Simulation summary

crystal, space group, case, method, computed band gap [eV], observed
Au3 In3 Sn1, "R-3, No. 148", -, DFT-HSE06, 0.00, -
Cd1 Sn1 Te4 Zn2(100), "C2/m, No. 12", d_slab = 13.7 Å, DFT-HSE06, 0.00, -
Ga1 Ni3 Ru1 Y4, "Cm, No. 8", -, DFT-HSE06, 0.00, -
Ca2 Cd1 Sb2, "Pnma, No. 62", -, DFT-HSE06, 0.69, -
Co1 Fe2 Mn1 Ni2(110), "P4mm, No. 99", d_slab = 6.9 Å, DFT-HSE06, 0.00, -
In1 S3 Sb1, "C2/m, No. 12", "nanosheet, layer number N = 1", HISS, 2.18, -
H2 O5 V2(100), "C2/m, No. 12", d_slab = 6.0 Å, DFT-PBEsol, 0.00, "H2 O5 V2 (C2/m): optical gap 1.2 eV (nanostructure, absorption onset from reflectance)"
Se4 Sn2 Te2 Zr1, "Cm, No. 8", -, DFT-PBEsol, 0.00, -
Ag5 Pt1(110), "P4/mmm, No. 123", d_slab = 8.0 Å, r²SCAN+SOC, 0.00, -
Ba1 Sr1 Te2(110), "P4/mmm, No. 123", d_slab = 6.8 Å, DFT-r2SCAN, 2.31, -
Ti2TaMo2, R-3m, "(0001) surface, 4.6 Å film", r²SCAN+SOC, 0.00, -
Ni4 Rh3, -, "(001)-oriented film, roughly 12 Å in thickness, a {100} face of the cubic parent, outermost rhodium substituted with ruthenium", DFT (LDA), 0.00, -
Cs1 Sb2 Tl1 Zn2(11-20), "P-3m1, No. 164", d_slab = 11.3 Å, HISS, 1.00, -
Cr1 K1 Li1 O4(100), "I-4, No. 82", d_slab = 8.3 Å, HSE12s, 4.59, -
Fe1 O2 Pt1, "R-3m, No. 166", -, DFT-PBEsol, 0.00, -
Ca1 O5 Sr4(001), "I4/m, No. 87", d_slab = 10.1 Å, DFT-HSE06, 3.60, -
Ta3V3Rh2, R32, "(10-10) surface, 8.0 Å film", DFT-r2SCAN, 0.00, -
Bi2 Hg1 Sn2(001), "P-1, No. 2", d_slab = 5.7 Å, DFT-HSE06, 0.00, -
CrNbCN, R3m, "(11-20) surface, 7.6 Å film", DFT-HSE06, 0.00, -
Ba1 In3 Pt1(100), "P4/nmm, No. 129", d_slab = 9.6 Å, vdW-DF3-opt1, 0.00, -
Zr8Sn, I4/mmm, -, HISS, 0.00, -
HgSbTeI, Cm, "(010) surface, 8.5 Å film", DFT-HSE06, 1.60, -
Hf4 N4 Sc1, "I4/m, No. 87", -, MS-B86bl, 0.00, -
Pd1 Pt5 Zn4(101), "P4/mmm, No. 123", d_slab = 11.1 Å, HISS, 0.00, -